Within DFT-PBEsol, ScBiO3(100) surface [P21/c, No. 14] (13.0 Å slab) is found to have an E_vac − E_VBM of 5.77 eV. Within HISS, Mg6Pd5Sn(001) surface [Immm, No. 71] (13.3 Å slab) (remark: doubtful: it includes the strain energy of another functional's geometry) is found to have an E_surf of 1.15 J m-2. A Si_Ge (q = 0) center (site 14 of 15) in ordered Ge0.9375Si0.0625 [Cm, No. 8] (64-atom host supercell, Ge-rich regime) was studied in DFT-HSE06 (remark: doubtful: it includes the strain energy of another functional's geometry), where its formation enthalpy equals -0.15 eV. Within DFT-r2SCAN, a Nb_Ti center in TiPd2Zn [I4/mmm, No. 139] (substituted fraction x = 1/8) (remark: doubtful: the average over energy may be far from the value at the Fermi level itself, and can even change the other way) is found to have a DOS within ~0.4 eV of E_F of 0.703 states/eV per atom. A V_Zr (q = 0) center (4-fold site) in Zr4SiC2 [P21/m, No. 11] (28-atom cell, μ_i = μ_i(pure element)) was studied in DFT-r2SCAN, where its formation enthalpy equals 5.99 eV. A Sc_Bi center in tellurobismuthite (dibismuth tritelluride) (substituted fraction x = 1/14) was studied in DFT-HSE06, where its calculated largest gap near E_F equals 1.207 eV and its calculated gap between the highest occupied and lowest unoccupied levels equals 1.207 eV. Experimentally, undoped Bi2Te3 (rhombohedral tetradymite, R-3m) has a band gap of 0.13 eV (earlier experiments). Within rVV10, an isolated sheet of VPtSSe3 [Cm, No. 8] (2L) (remark: doubtful) is found to have a work function φ of 5.07 eV. A sheet of CaPS3 [R-3] (3 layers) was studied in r²SCAN+D3(BJ), where its hole effective mass (harmonic mean over directions) equals 2.199 m_0. Within DFT-r2SCAN, Pb2SnSSe2(11-20) surface [P-3m1, No. 164] (4.2 Å slab) is found to have an electron affinity χ of 3.18 eV. Within DFT-HSE06, antiperovskite Sm3AlC is found to have a DOS within ~0.4 eV of E_F of 0.510 states/eV per atom, a spin polarisation of the electronic states near the Fermi level of -4.03 % and a maximum atom-resolved spin moment of 5.012 μB. rutile-type ruthenia(110) surface (9.5 Å slab) was studied in DFT-r2SCAN, where its average nearest-neighbor distance ⟨d_NN⟩ equals 1.915 Å, its vertical distance between the film's topmost and bottommost nuclei equals 8.664 Å and its smallest interatomic separation equals 1.861 Å. WRh2Cu(100) surface [I4/mmm, No. 139] (9.6 Å slab) was studied in r²SCAN+SOC, where its DOS within ~0.2 eV of E_F equals 0.801 states/eV per atom. Within DFT-HSE06, the (100) surface of PtNi8 [I4/mmm] (15.0 Å film) (remark: doubtful: the cells may be in different spin or electronic states, so their differences needn't come from the stated change) is found to have a work function φ of 4.16 eV. A Pt_Pd center in BaPd2Al9 [P6/mmm, No. 191] (substituted fraction x = 1/4) was studied in PET-OMat-S (machine-learned potential), where its substitution energy E_sub equals -0.73 eV. Within MS-B86bl, a N_i (q = 0) center in Ta2V3Co [R-3m, No. 166] (calculated in a cell of 24 atoms) is found to have a DOS within ~0.4 eV of E_F of 0.996 states/eV per atom. Within HLE17, a Ca_Mg center in MgVO2 [I41/amd, No. 141] (substituted fraction x = 1/8) is found to have a net spin magnetic moment per cell of 0.007 μB and a maximum atom-resolved spin moment of 2.699 μB. A neutral Mg vacancy in Sr3Mg2In9 [C2/m] (28-atom cell, from the pure elements) was studied in r²SCAN+SOC (remark: doubtful: it includes the strain energy of another functional's geometry), where its formation enthalpy equals 0.40 eV. Cs4BeP2(11-20) surface [R-3m, No. 166] (12.0 Å slab) was studied in DFT-HSE06, where its calculated direct band gap equals 1.086 eV. K2RuBr6 [C2/m, No. 12] was studied in v2-sregTM (remark: doubtful: the gap is so narrow that the bands may be crossed or inverted), where its calculated band-gap energy equals 0.03 eV. Within optPBE-vdW, the (100) facet of plutonium(III) oxybromide (PuOBr) [P4/nmm, No. 129] (6.1 Å slab) (remark: doubtful: it includes the strain energy of another functional's geometry) is found to have an E_surf of 0.87 J m-2. A Te_Sb center (10-fold site) in RbKAuSb [Amm2, No. 38] (substituted fraction x = 1/8) was studied in DFT-HSE06, where its calculated largest gap near E_F equals 1.001 eV and its calculated gap between the highest occupied and lowest unoccupied levels equals 0.000 eV. Within DFT-r2SCAN, Ba3Au2Ge4 [C2/m] is found to have a lattice parameter a of 12.57 Å, a b-axis length of 4.444 Å and a lattice constant c of 9.135 Å. Within DFT-PBEsol, K4AgAu3Zr2S8 [C2, No. 5] (remark: doubtful) is found to have a hole effective mass (harmonic mean over directions) of 0.695 m_0. Within PET-OMAD-S (machine-learned potential), Zr3IrRh2Zn3 [P-62m, No. 189] (remark: without LO-TO splitting) is found to have a top zone-centre optical mode of 231 cm^-1.